DFT results

With DFT-HSE06, we obtain for tetragonal Sn2 Y1 Zn1 (P4/nmm) a lowest ω_opt(Γ) (< 0 if imaginary) of 59.82 cm⁻¹.
With DFT-r2SCAN, we obtain for rhombohedral Be1 Te4 Zn3 (R3m) a lowest ω_opt(Γ) (< 0 if imaginary) of 37.52 cm⁻¹, a mean clamped-ion dielectric constant of 7.572, a n_avg (long-wavelength limit, mean over directions) of 2.752 and an optical birefringence (extraordinary minus ordinary) of 0.012.
With GAM, we obtain for zinc blende InSb (F4̄3m) (+1.2% strain applied along the [110] axis) a lowest ω_opt(Γ) (< 0 if imaginary) of 151.8 cm⁻¹.
With DFT-r2SCAN, we obtain for hexagonal Co1 Ge1 V1 (P6₃/mmc) a lowest ω_opt(Γ) (< 0 if imaginary) of 72.12 cm⁻¹.
Calculations on hexagonal Al1 C1 W2 (P6₃/mmc) (ε_biax = -1.5% in the (101̄0) plane) with DFT-r2SCAN yield a lowest ω_opt(Γ) (< 0 if imaginary) of 59.39 cm⁻¹.
Calculations on AgGa2AsSe2 (I-4m2) with BEEF-vdW yield a lowest ω_opt(Γ) (< 0 if imaginary) of 17.65 cm⁻¹.
With r2SCAN+D3(BJ), we obtain for trigonal Nb1 S1 Se3 Sn1 (P3m1) a lowest ω_opt(Γ) (< 0 if imaginary) of 25.71 cm⁻¹.
With HSE06+D3(BJ), we obtain for monoclinic Cl4 Na1 O1 Sb1 (C2/m) a lowest ω_opt(Γ) (< 0 if imaginary) of 28.59 cm⁻¹.
Calculations on cubic antiperovskite Sr₃SnO (ε_biax = +2.4% in the (001) plane) with DFT-r2SCAN yield a lowest ω_opt(Γ) (< 0 if imaginary) of 75.96 cm⁻¹.
Calculations on IrPt2Fe (Pmmm) with DFT-PBEsol (remark: not the ground state) yield a lowest ω_opt(Γ) (< 0 if imaginary) of 94.19 cm⁻¹.
Calculations on tetragonal Nb1 Ru6 Ta1 (P4/mmm) with DFT-HSE06 yield a lowest ω_opt(Γ) (< 0 if imaginary) of 107.1 cm⁻¹.
Calculations on tetragonal K1 Li1 Mo1 O4 (I4̄) (lattice parameters set to LiAgMoO₄ values) with DFT-r2SCAN yield a lowest ω_opt(Γ) (< 0 if imaginary) of -53.13 cm⁻¹, a mean clamped-ion dielectric constant of 2.622, a n_avg (long-wavelength limit, mean over directions) of 1.619 and an optical birefringence (extraordinary minus ordinary) of 0.013.
With DFT-PBEsol, we obtain for corundum V2O3 (R-3c) (-3% biaxial strain in the (10-10) plane, other dimensions held) a lowest ω_opt(Γ) (< 0 if imaginary) of 221.3 cm⁻¹.
With DFT-HSE06, we obtain for hexagonal N1 Ti2 Zn1 (P6₃/mmc) (+2% (0001) biaxial strain, out-of-plane dimension fixed) a lowest ω_opt(Γ) (< 0 if imaginary) of 83.33 cm⁻¹.
With DFT-r2SCAN, we obtain for trigonal C1 Mg1 O3 (P321) (+1% strain applied along the [0001] axis) a lowest ω_opt(Γ) (< 0 if imaginary) of 127.3 cm⁻¹, a lattice thermal conductivity (κ_xx + κ_yy + κ_zz)/3 at 300 K of 9.739 W/mK, a lattice thermal conductivity perpendicular to the c axis at 300 K of 10.34 W/mK, a c-axis component of the lattice thermal conductivity tensor at 300 K of 8.530 W/mK and an orientation-averaged phonon thermal conductivity at 300 K for isotopically pure material of 9.850 W/mK. When unstrained C1 Mg1 O3 (R-3c) is measured, the thermal conductivity is 7.32 W/(m K) (polycrystal, 99% dense, 308 K, steady state). When unstrained C1 Mg1 O3 (magnesite, R-3c) is measured, the thermal conductivity is 5.83 W/(m K) (polycrystal, 298 K, average over crystal orientations).
With MACE-MPA-0 (machine-learned potential), we obtain for rhombohedral Ga3 O8 Sc1 Zn2 (R3̄m) a lowest ω_opt(Γ) (< 0 if imaginary) of 112.1 cm⁻¹.